C6H6CoN8O4 (C2/c): calculated and measured properties

Volume: experiment: 10.05 Å³/atom (293 K, diffraction) | calculated: r2SCAN+rVV10 9.59 Å³/atom